First-principles data

Compound  Space group  Case  Functional  Remark  Calculated electronic band gap [eV]  expt.
NbNi2Sn  -  (110) film, about 11 Å thick, with Al for the outermost Sn  HSE06 hybrid DFT  -  0.00  -
Zr2Y4As5P  Cm, no. 8  -  DFT-LDA  -  0.00  -
NbMnCd2O6  C2, no. 5  -  DFT (PBEsol)  not the ground state  0.51  -
bct Sn  I4/mmm  (001) surface, 6.7 Å film  MGGAC  -  0.00  bulk Sn (α): band gap = 0.0 eV (0 K, direct)
Nb2O3(100) surface  C2/c, no. 15  8.2 Å slab  PBEsol+DMFT  -  0.00  -
Al2Y6O  Fm-3m, no. 225  -  HSE06 hybrid DFT  -  0.00  -
Ga3AlZn4Ag4Te12  P1, no. 1  -  HSE06 hybrid DFT  -  1.02  -
AuAgIn  I4mm  (110) surface, 4.5 Å film  DFT-LDA  -  0.00  -
CdGe2O5(100) surface  P-1, no. 2  9.7 Å slab  HSE06 hybrid DFT  -  3.42  -
PtPdTeSe3  Pc  -  r2SCAN meta-GGA  -  0.00  -
CoSc2Si2(100) surface  P4/mbm, no. 127  12.2 Å slab  r2SCAN+rVV10  -  0.00  -
Sn2Pb3Se4Te(11-20) surface  R3m, no. 160  6.5 Å slab  HSE06 hybrid DFT  -  0.89  -
Ga2IrTi5(100) surface  I4/mmm, no. 139  4.5 Å slab  HSE06 hybrid DFT  -  0.00  -
Ga4MgSr  P-6m2, no. 187  -  r2SCAN meta-GGA  -  0.00  -
BeP2(001) surface  C2/c, no. 15  7.5 Å slab  DFT (PBEsol)  -  0.54  -
CuHfGe2(101) surface  P4/nmm, no. 129  6.9 Å slab  HSE06 hybrid DFT  -  0.00  bulk CuHfGe2 (P4/nmm): band gap = 0 eV (a metal, no gap)